Simulation summary

| Formula | Space group | Case | Method | Remark | Result | experiment |
|---|---|---|---|---|---|---|
| Sr₂Pt₃CdSb₄ (strontium platinum cadmium antimonide) | P4̄m2, #115 | - | HSE | - | DOS near EF (about ±0.2 eV) 0.221 states/eV per atom | - |
| Cd₆SnSiNF | F4̄3m, #216 | keeping the Ca₆SnSiNF lattice | r²SCAN | doubtful | DOS near EF (about ±0.2 eV) 0.355 states/eV per atom | - |
| La₂Li₃AlGe₄ (lanthanum lithium aluminum germanide) | P4̄m2, #115 | keeping the La₂Li₃AlSn₄ lattice | WC | - | DOS near EF (about ±0.2 eV) 0.177 states/eV per atom | - |
| Ti3Rh2Cu | P-3m1 | - | GGA-PBEsol | - | DOS near EF (about ±0.2 eV) 1.054 states/eV per atom | - |
| intermetallic Hf₄Mo | C2/m, #12 | - | GGA-PBEsol | - | DOS near EF (about ±0.2 eV) 1.035 states/eV per atom; total energy with respect to the R3̄m structure 12.73 meV atom⁻¹ | - |
| MoPd8 | I4/mmm | -1.5% biaxial strain in the (001) plane | HSE | doubtful: the average over energy may be far from the value at the Fermi level itself, and can even change the other way | DOS near EF (about ±0.2 eV) 0.442 states/eV per atom | - |
| V5Ru4Co | P4/mmm | - | GGA-PBEsol | - | DOS near EF (about ±0.2 eV) 1.339 states/eV per atom; spin polarization near the Fermi level -7.70 %; max. atomic spin moment ms 0.882 μB | - |
| ordered W₀.₅Mo₀.₅Pt | P4/mmm, #123 | - | GGA-PBEsol | - | DOS near EF (about ±0.2 eV) 0.800 states/eV per atom; Fermi-surface average of vF 4.323 10⁵ m/s; Hill-averaged shear modulus GH 161.9 GPa; aggregate Young's modulus Y (VRH) 414.6 GPa; elastic stiffness c11 629.6 GPa; elastic stiffness c12 96.50 GPa | - |
| TiTa₂C (titanium tantalum carbide) | Cmmm, #65 | - | r²SCAN | - | DOS near EF (about ±0.2 eV) 0.561 states/eV per atom; Fermi-surface average of vF 3.416 10⁵ m/s | - |
| intermetallic Rh₃Ni₄ | C2/m, #12 | - | GGA-PBEsol | - | DOS near EF (about ±0.2 eV) 1.837 states/eV per atom | - |
| CoPd3 | Cmmm | - | LDA+SOC | - | DOS near EF (about ±0.2 eV) 1.464 states/eV per atom; max. atomic spin moment ms 1.971 μB; maximum absolute local orbital moment 0.127 μB | CoPd3 (alloy, Fm-3m): ordered moment 2 μB (for Co, neutron diffuse scattering) |
| intermetallic Cd₂PtSn | Cmc2₁, #36 | [001] axis strained by +1%, remaining dimensions unchanged | optB88-vdW | - | DOS near EF (about ±0.2 eV) 0.351 states/eV per atom | - |
| intermetallic Fe₅Pt₃ | I4̄m2, #119 | pressure: 3 GPa | r²SCAN | - | DOS near EF (about ±0.2 eV) 0.712 states/eV per atom; spin polarization near the Fermi level -70.71 %; max. atomic spin moment ms 3.142 μB | - |
| HfTaW₂Ge₂ (hafnium tantalum tungsten germanide) | P4mm, #99 | keeping the HfTaV₂Ge₂ lattice | r²SCAN | - | DOS near EF (about ±0.2 eV) 0.471 states/eV per atom; elastic stiffness c11 309.3 GPa; elastic stiffness c12 381.0 GPa; elastic stiffness c13 153.2 GPa; elastic stiffness c33 462.4 GPa; elastic stiffness c44 88.72 GPa | - |
| TaPt2S2Se4 | P3m1 | -1% uniaxial strain along [11-20] | r2SCAN+D3(BJ) | - | DOS near EF (about ±0.2 eV) 0.256 states/eV per atom; strain energy 0.826 meV atom⁻¹; stress along the uniaxial loading direction (positive for tension) -1.243 GPa | - |
| Cr2Pd3Pt5 | Pm | spins ferromagnetic | r2SCAN+rVV10 | - | DOS near EF (about ±0.2 eV) 1.172 states/eV per atom; spin polarization near the Fermi level 48.67 %; max. atomic spin moment ms 3.278 μB | - |
| Sr2TiOsO6 | Fm-3m | - | WC | - | DOS near EF (about ±0.2 eV) 0.489 states/eV per atom | - |
| intermetallic PuOs₂ | Fd3̄m, #227 | - | LDA (VWN) | - | DOS near EF (about ±0.2 eV) 2.186 states/eV per atom; spin polarization near the Fermi level 75.28 %; max. atomic spin moment ms 4.444 μB | - |
| Ti4AuZn3 | P4/mmm | - | SCAN+rVV10 | - | DOS near EF (about ±0.2 eV) 1.075 states/eV per atom | - |
| simple hexagonal Ge | - | - | HSE | - | DOS near EF (about ±0.2 eV) 0.358 states/eV per atom; Fermi-surface average of vF 16.87 10⁵ m/s | - |
| Si | R3̄m, #166 | - | GGA-PBEsol | - | DOS near EF (about ±0.2 eV) 0.426 states/eV per atom | - |
| V3PtB4 | Pmmm | -3% biaxial strain in the (001) plane | r²SCAN | - | DOS near EF (about ±0.2 eV) 0.739 states/eV per atom; strain energy 19.28 meV atom⁻¹; mean in-plane normal stress in the tension-positive convention -10.06 GPa | - |
| TaMoN (tantalum molybdenum nitride) | P4/nmm, #129 | uniaxial strain ∥ [001]: +2% | rSCAN | - | DOS near EF (about ±0.2 eV) 0.249 states/eV per atom; strain energy 6.220 meV atom⁻¹; stress along the uniaxial loading direction (positive for tension) 8.087 GPa | - |
| intermetallic MnIrCoPb | F4̄3m, #216 | - | LDA (VWN) | - | DOS near EF (about ±0.2 eV) 0.334 states/eV per atom; Fermi-surface average of vF 5.413 10⁵ m/s; spin polarization near the Fermi level 69.96 %; max. atomic spin moment ms 3.434 μB | - |